{"formula": "hafnium monosilicide", "sg": "Cmmm", "observed": "HfSi (Pnma): volume = 16.97 Å³/atom (diffraction)", "xc": "PBEsol", "average volume per atom [Å^3/atom]": 17.1}
{"formula": "lithium manganese dioxide", "sg": "P-1", "case": "-3% biaxial strain in the (001) plane", "observed": "LiMnO2 (Pmmn): ordered moment = 3.69 μB (for Mn, at 11 K, by neutron diffraction, on a powder)", "xc": "HSE06", "largest local spin magnetic moment μ_spin [μ_B]": 3.687}
{"formula": "W2Mo2S3Se5", "sg": "P3m1", "case": "+1.5% biaxial strain in the (0001) plane", "xc": "PBE+D3(BJ)", "lattice parameter along the a axis [Å]": 3.277, "c lattice constant [Å]": 24.83, "density ρ [g/cm³]": 7.554, "average distance from each atom to its closest neighbor [Å]": 2.479, "distance from molybdenum to the closest atom in its first coordination shell [Å]": 2.420, "maximum distance from Mo to its first-shell neighbors [Å]": 2.535}
{"formula": "B1 sodium bromide", "case": "at 3 GPa", "observed": "NaBr (NaCl structure, Fm-3m) at ambient pressure: band gap = 7.5 eV (approximate value)", "xc": "r2SCAN", "theoretical VBM–CBM gap [eV]": 5.41}
{"formula": "WPtS4", "case": "sheet", "xc": "PBE+SOC", "DOS within ~0.2 eV of EF [states/eV per atom]": 0.461}
{"formula": "Cu2InGaO4", "sg": "P-3m1", "xc": "PBEsol", "GH [GPa]": 44.08, "VRH Young's modulus [GPa]": 120.2, "elastic tensor component C11 [GPa]": 188.7, "elastic tensor component C12 [GPa]": 86.30, "elastic tensor component C13 [GPa]": 112.0}
{"formula": "NaSn2As2", "sg": "R-3m", "xc": "r2SCAN", "formation energy [eV/atom]": -0.32}
{"formula": "Mn2CoAuP2", "sg": "Pmn21", "xc": "r2SCAN+rVV10", "theoretical VBM–CBM gap [eV]": 0.00}